Computed values

1. YSc<sub>2</sub>GaN<sub>4</sub> (R-3m), ordering with R-3m symmetry, 40% of pairs unlike: SevenNet-l3i5 (machine-learned potential) volume 12 Å³/atom
2. In<sub>5</sub>GaN<sub>5</sub>Sb (P3m1): PBE volume 18 Å³/atom
3. Ba<sub>2</sub>ZrSnO<sub>6</sub> (P4/mmm): WC volume 14 Å³/atom
4. B-niobium pentoxide (C2/c), -0.8% strain applied along the [010] axis: PET-OMat-S+D3(BJ) (machine-learned potential) volume 12 Å³/atom [experiment: unstrained Nb2O5 (C2/c): volume 11.91 Å³/atom (diffraction)]
5. delta-titanium nitride, -3% isotropic strain within the (001) plane: revPBE volume 9 Å³/atom [experiment: unstrained TiN (Fm-3m): volume 9.51 Å³/atom (diffraction)]
6. Mg<sub>3</sub>CdF<sub>8</sub> (Amm2): PBE volume 13 Å³/atom
7. WZ indium phosphide, +4.5% strain applied along the [0001] axis: Vashishta (force field) volume 26 Å³/atom [experiment: unstrained InP (F-43m): volume 25.27 Å³/atom (diffraction)]
8. GaAl<sub>3</sub>As<sub>4</sub> (Cm), ordering with Cm symmetry, 46% of pairs unlike: GFN1-xTB (tight binding) volume 22 Å³/atom
9. Ba<sub>2</sub>CaWS<sub>6</sub> (I4/m), -2% isotropic strain within the (001) plane: PBEsol volume 24 Å³/atom
10. TaW2MoN4 (P-3m1), -1.6% biaxial strain in the (0001) plane: PBEsol volume 10 Å³/atom
11. GdH3O3 (P63/m): MACE-MPA-0 (machine-learned potential) volume 9 Å³/atom [experiment: volume 9.00 Å³/atom (diffraction)]
12. WMo<sub>3</sub>N<sub>4</sub> (P-3m1): PET-OMAD-S (machine-learned potential) volume 10 Å³/atom
13. barium iron tantalate (Ba<sub>2</sub>FeTaO<sub>6</sub>) (P4/mmm), -1.5% strain applied along the [110] axis: r2SCAN (remark: not the ground state) volume 13 Å³/atom
14. titanium dioxide (TiO<sub>2</sub>) (P4<sub>2</sub>/nmc), P = 8 GPa: CHGNet 0.3.0 (machine-learned potential) volume 10 Å³/atom [experiment: TiO2 (P42/mnm) at ambient pressure: volume 10.38 Å³/atom (diffraction)]
15. InGaP<sub>2</sub> (Pmmn): PET-OMat-S (machine-learned potential) volume 23 Å³/atom
16. Y<sub>2</sub>LuScO<sub>6</sub> (P3m1), ordering with P3m1 symmetry, 30% of pairs unlike: SevenNet-l3i5 (machine-learned potential) volume 13 Å³/atom
17. In4AsN3 (P-43m), +1.5% uniaxial strain along [001]: PBEsol volume 18 Å³/atom
18. Ga<sub>4</sub>Cl<sub>7</sub> (R-3m), P = 4 GPa: r2SCAN volume 23 Å³/atom
19. GeBiSbSe<sub>4</sub> (I-4m2): PBEsol volume 26 Å³/atom
20. SnZnO<sub>2</sub> (P4/nmm): rev-vdW-DF2 volume 17 Å³/atom
21. YSc<sub>3</sub>Sb<sub>4</sub> (R-3m): r2SCAN volume 27 Å³/atom
22. tetragonal Sr₂RuSnO₆ (I4/m, no. 87), +1% biaxial strain in the (100) plane: PBE (remark: not the ground state) volume 13 Å³/atom
23. WSTe (R3m), +1% isotropic strain within the (0001) plane: r2SCAN+rVV10 volume 22 Å³/atom
24. silver niobate (AgNbO<sub>3</sub>) (R3c): BLYP volume 13 Å³/atom [experiment: AgNbO3 (Pbcm): volume 12.15 Å³/atom (292 K, diffraction)]
25. TaNb<sub>2</sub>C<sub>3</sub> (Immm), +1% isotropic strain within the (001) plane: PET-OMAD-S (machine-learned potential) volume 11 Å³/atom
26. tungsten trisulfide (WS<sub>3</sub>) (P4/nmm): PBE+D3(BJ) volume 28 Å³/atom
27. KLaZrTiO6 (P2/m), at 1.5 GPa: PBE volume 13 Å³/atom
28. ThAu<sub>2</sub>Al<sub>2</sub> (P4/nmm), -0.75% isotropic strain within the (110) plane: PET-OMat-S (machine-learned potential) volume 20 Å³/atom
29. RhCo<sub>4</sub>Ni (P3m1): PBEsol volume 11 Å³/atom
30. In<sub>5</sub>AlP<sub>6</sub> (P-4m2), P = 3 GPa: PET-OMAD-S (machine-learned potential) volume 24 Å³/atom
31. TaW<sub>2</sub>Mo (P2/m), -1% strain applied along the [010] axis: PBEsol volume 16 Å³/atom
32. rhodochrosite (manganese carbonate) (R-3c), spin-polarized, FM: PBE volume 11 Å³/atom [experiment: MnCO3 (R-3c): volume 10.29 Å³/atom (295 K, diffraction)]